Formula	Space group	Case	Method	Remark	Result	measured
alpha-quartz germanium oxide	P3121, #152	-	PBEsol	-	theoretical density 4.251 g/cm^3; average nearest-neighbor distance 1.754 Å; lattice constant a 4.987 Å; lattice constant c 5.692 Å; shortest interatomic distance involving Ge 1.754 Å	density 4.28 g/cm³ (hexagonal quartz-like), a = 4.987, c = 5.652 Å (alpha-quartz type, 300 K, diffraction)
Sr2ZrSnO6	Amm2, #38	-	HSE06@PBE	-	calculated lowest direct bandgap 4.760 eV	-
Ag3CuCl2Br2	R-3m, #166	at 1 GPa	GFN1-xTB (tight binding)	-	atomic volume 21.5 Å3/atom	-
InGaSeTe	P42/mcm, #132	-	PBEsol	-	atomic volume 26.3 Å3/atom	-
MgSbF5	P21/c, #14	(010) plane strained biaxially by +0.8%	PBE	doubtful	hole effective mass (harmonic mean over directions) 3.140 m0	-
AlSb	Pa-3	-	r2SCAN	-	calculated lowest direct bandgap 0.311 eV	AlSb (zincblende, F-43m): smallest direct gap 2.32 eV (77 K, optical)
FeCoPtNi	Pmmm, #47	shear strain of +3.6% between the [001] and [010] directions	revPBE	-	D(E) averaged from about 0.2 eV below to about 0.2 eV above EF 0.751 states/eV per atom; spin polarization near the Fermi level -56.93 %; maximum spin magnetic moment on a single atom 3.015 Bohr magnetons; strain energy per atom 6.325 meV atom⁻¹; shearing stress 4.720 GPa	-
zircon-type ScPO4	I41/amd	-1.5% uniaxial strain along [110]	HSE06	-	calculated band gap 6.78 eV	unstrained ScPO4 (I41/amd): optical gap 7.5 eV (powder, exciton peak in VUV luminescence excitation spectrum)
trigonal selenium	-	-	r²SCAN+D3(BJ)	doubtful: it relaxed to a cell whose proportions differ from the given one's by over 8%	atomic volume 26.8 Å3/atom	volume 26.10 Å³/atom (diffraction)
molybdenum monocarbide (MoC)	P63/mmc, #194	-	MACE-MPA-0 (machine-learned potential)	doubtful: it relaxed to a cell whose proportions differ from the given one's by over 8%	atomic volume 10.2 Å3/atom	-
Na7AgB4O10	P1, #1	-	PBE+D3	doubtful: it includes the strain energy of another functional's geometry	formation energy -2.01 eV per atom	-
Cs2Pb2Cl3Br3	P4mm	-	PBEsol+D3	doubtful: it includes the strain energy of another functional's geometry	formation energy -1.59 eV per atom	-
Mn2ZnAl	P4/mmm, #123	+0.8% [001] uniaxial strain	PBE	-	magnetic moment per atom 1.27 μB/atom	-
AlB2-type zirconium diboride	-	-	MACE-MPA-0 (machine-learned potential)	-	formation energy -1.00 eV per atom	formation enthalpy -78 kcal/mol, or -1.13 eV/atom (single crystal, 298.15 K)
Ga2AlPAs2	I-4m2, #119	(001) plane strained biaxially by +3%, remaining dimensions unchanged	PBE	doubtful	one-third of the trace of the high-frequency dielectric tensor 13.30; mean long-wavelength refractive index 3.647	-
ordered Hf0.5Zr0.5O2	Cmmm, #65	-	PBE	doubtful: it includes the strain energy of another functional's geometry	relative total energy (C2/m phase taken as zero) -40.88 meV atom⁻¹	-
Sc2AlN3	R3, #146	-	PBE	-	incompressibility 143 GPa	-
In2GaP2As	Imm2, #44	(001) plane strained biaxially by +1.5%	WC	-	strain energy per atom 2.941 meV atom⁻¹; mean in-plane stress σ∥ (positive = tensile) 1.360 GPa	-
PbZnTe2	P-4m2, #115	at the lattice parameters of CdZnTe2	MACE-MPA-0 (machine-learned potential)	-	wavenumber of the lowest-lying optical phonon at the Brillouin zone centre (negative if imaginary) -40.35 cm^-1	-
Co2AlNi	Pmmm	-	PBE	-	D(E) averaged from about 0.2 eV below to about 0.2 eV above EF 1.292 states/eV per atom; average vF 1.982 10⁵ m/s; spin polarization near the Fermi level -70.62 %; maximum spin magnetic moment on a single atom 1.116 Bohr magnetons; direction-averaged Drude plasma frequency 4.795 eV; ⟨ρλ⟩ (orientational average) 8.077 10⁻¹⁶ Ω m²	-
Cd4SSeTe2	Pm, #6	(001) plane strained biaxially by -1.2%	Stillinger-Weber (force field)	-	strain energy per atom 2.491 meV atom⁻¹; mean in-plane stress σ∥ (positive = tensile) -1.122 GPa	-
rutile titania	P42/mnm, #136	-2% [100] uniaxial strain	PBEsol	-	calculated lowest direct bandgap 1.886 eV	unstrained TiO2 (rutile, P42/mnm): smallest direct gap 3.2 eV
Hf2ZrS6	C2/m, #12	(001) plane strained biaxially by +1%	GLLB-SC	doubtful	effective mass of electrons 0.71 m0	-
PbCdSSe	P4/mmm, #123	-	PBEsol	-	D(E) averaged from about 0.2 eV below to about 0.2 eV above EF 0.155 states/eV per atom; average vF 6.710 10⁵ m/s; G_VRH 28.88 GPa; VRH-averaged elastic modulus E 75.03 GPa; C11 93.80 GPa; C12 59.55 GPa	-
MnFe2Ni9	Cmmm	+0.8% biaxial strain in the (001) plane	MEAM (force field)	-	strain energy per atom 1.098 meV atom⁻¹; mean in-plane stress σ∥ (positive = tensile) 1.925 GPa	-
Sc7InN8	R-3m	-	revPBE	doubtful: the gap is so narrow that the bands may be inverted	effective mass of electrons 0.32 m0	-
Li3AlAs2Mo2O14	P-1	+1.2% uniaxial strain along [001]	BLYP	-	calculated band gap 2.84 eV	-
Sr2NbTiO6	P4/mmm, #123	at 2 GPa	PBEsol	-	atomic volume 12.3 Å3/atom	-
FePb2TaO6	C2/m, #12	-	r2SCAN	-	calculated band gap 1.25 eV	-
TaVO5	P21/m	-	r2SCAN	-	effective mass of electrons 2.81 m0	-
klockmannite CuSe	P63/mmc	+1.2% biaxial strain in the (0001) plane	LDA	-	calculated band gap 0.00 eV	-
CuInW2O8	C2/c, #15	(001) plane strained biaxially by -0.5%	AM05	-	strain energy per atom 0.323 meV atom⁻¹; mean in-plane stress σ∥ (positive = tensile) -0.987 GPa	-